DFT results

formula  space group  system  lab value  theory  remark  result
Pd  Fm-3m  (111) surface, 17.9 Å film  Pd (fcc, Fm-3m): mean surface energy 2.1 J/m²  RPBE  doubtful: it includes the strain energy of another functional's geometry  surface formation energy 1.09 J m⁻²
TiZrBa2O6  No. 225  -  -  MACE-MPA-0 (machine-learned potential)  -  formation enthalpy -3.30 eV per atom
3R-moly disulfide  No. 160  isolated sheet, 3L  MoS2 (2H monolayer, P63/mmc): ionisation energy 6.02 eV (monolayer, UPS)  DFT-LDA  doubtful  valence band maximum below the vacuum level 5.38 eV
alpha-Ga2O3  R-3c  -  band gap 5.1 eV (α, corundum)  GLLB-SC  -  calculated E_gap 4.87 eV
Pb4Cs4BrCl11  No. 6  -  -  PET-OMAD-S+D3(BJ) (machine-learned potential)  -  mean atomic volume 30.9 Å3/atom
Sc5AlN6  C2/m  O substituting for N (next to 6 Sc), 1 in 12  -  DFT (PBE)  -  lattice constant a 16.31 Å; unit-cell parameter b 3.142 Å; c-axis lattice parameter 5.461 Å; average bond length at the dopant site (6 nearest neighbors) 2.274 Å; change in cell volume per atom -0.463 %
α-moly disilicide (110)  -  6.8 Å thick film  -  DFT (PBEsol)  -  D(E_F) 0.541 states/eV per atom
GaInPSb  No. 17  neutral In on the Sb site (In_Sb), 32-atom cell, chemical potentials of the pure elements  -  SevenNet-0 (machine-learned potential)  -  ΔE_f 0.75 eV
β-aluminium trifluoride  -  -  AlF3 (R-3c): formation enthalpy -1504 kJ/mol (298 K)  DFT-LDA  doubtful: it includes the strain energy of another functional's geometry  formation enthalpy -3.75 eV per atom
InGaO3  P63/mmc  P substituting for O (3-fold site), 1 in 18  -  DFT (PBEsol)  doubtful: it includes the strain energy of another functional's geometry  ΔE_sub 5.97 eV
Sn3RbCs2I9  No. 164  -  -  DFT (r2SCAN)  -  formation enthalpy -1.18 eV per atom
Sn4Ge3  C2/m  (001) surface, 6.1 Å film  -  DFT (PBEsol)  -  density of states within about 0.2 eV of the Fermi energy 0.406 states/eV per atom
ZnCaMgO3  No. 156  -  -  DFT (PBEsol)  -  lattice constant a 3.364 Å; c-axis lattice parameter 8.305 Å
CrTiZrN3  Imm2  -  -  DFT (r2SCAN)  -  density of states within about 0.4 eV of the Fermi energy 0.334 states/eV per atom; spin polarization near the Fermi level -11.70 %; largest single-site spin moment (m_max) 2.813 μ_B
GaMo4S8 (001)  No. 216  9.7 Å thick film  -  r²SCAN+D3(BJ)-ATM  -  net spin moment 0.07 μB per atom
Ir2Cu  I4/mcm  (101) surface, 5.3 Å film  -  PET-MAD-S 1.6 (machine-learned potential)  -  surface formation energy 1.82 J m⁻²
MoWGe2Si2 (110)  No. 12  6.0 Å thick film  -  PET-OMat-S (machine-learned potential)  -  surface formation energy 1.72 J m⁻²
VZrF6  No. 139  neutral Zr on the vanadium site (Zr_V), cell size N_atoms = 32  -  r²SCAN+rVV10  -  total magnetic moment per cell 1 μ_B; largest single-site spin moment (m_max) 2.180 μ_B
1T-HfS2  P-3m1  sheet, 1 layer  -  PBE+D3(BJ)  -  energy of cleavage 0.39 J m⁻²
Zn2Ni3O8  No. 186  neutral native Zn interstitial (Zn_i), cell size N_atoms = 26  -  WC  doubtful: the moment doesn't fit the electron count, so bands are partly filled on this k-mesh  total magnetic moment per cell 1.883 μ_B; largest single-site spin moment (m_max) 0.609 μ_B
AlPtMo6  No. 200  neutral Mo-site vacancy (V_Mo), cell size N_atoms = 32  -  LAK  -  density of states within about 0.4 eV of the Fermi energy 0.693 states/eV per atom
ordered TiSi0.5Ge1.5 (100)  No. 5  4.3 Å thick film  -  rev-vdW-DF2  -  electron work function 4.69 eV
Al5TaTi2  No. 123  neutral Al on the Ta site (Al_Ta), 32-atom cell, chemical potentials of the pure elements  -  PET-OMAD-S (machine-learned potential)  -  ΔE_f -0.23 eV
titanium disulphide  No. 194  isolated sheet, 2L  -  DFT-LDA  -  valence band maximum below the vacuum level 6.45 eV
Y3LaO6  No. 156  Ca dopant on an Y site (Ca_Y) (site 1 of 3), 1 out of 12  -  hybrid DFT (HSE06)  -  calculated max. energy gap near E_F 5.016 eV; calculated energy separation between the highest filled and lowest empty states 0.541 eV; total magnetic moment per cell 1 μ_B; largest single-site spin moment (m_max) 0.419 μ_B
hexagonal GST147  No. 164  Pb dopant on a Sb site (Pb_Sb) (site 2 of 2), 1 out of 16  -  rVV10  -  lattice constant a 4.372 Å; c-axis lattice parameter 23.99 Å; average bond length at the dopant site (6 nearest neighbors) 3.235 Å; change in cell volume per atom -0.125 %
β-pyrochlore W2CsO6  -  -  -  DFT (PBE)  doubtful: it includes the strain energy of another functional's geometry  formation enthalpy -2.16 eV per atom
ordered Hf0.5Ti0.5O2  No. 4  -  -  SevenNet-l3i5 (machine-learned potential)  -  mean atomic volume 10.8 Å3/atom
AlIn2P3  No. 44  -  -  DFT (PBEsol)  -  mean atomic volume 23.5 Å3/atom
HgZnCd2Mg2Te6  No. 5  -  -  DFT (r2SCAN)  -  lattice constant a 6.459 Å; unit-cell parameter b 19.32 Å; c-axis lattice parameter 6.461 Å; β (conventional cell) 90.07 °
Hf3S4Se2  No. 12  isolated sheet, layer number N = 1  -  PBE+D3(BJ)  -  valence band maximum below the vacuum level 5.87 eV
ordered Sn0.5Ge0.5O2 (100)  No. 119  3.9 Å thick film  -  DFT (r2SCAN)  -  valence band maximum below the vacuum level 7.98 eV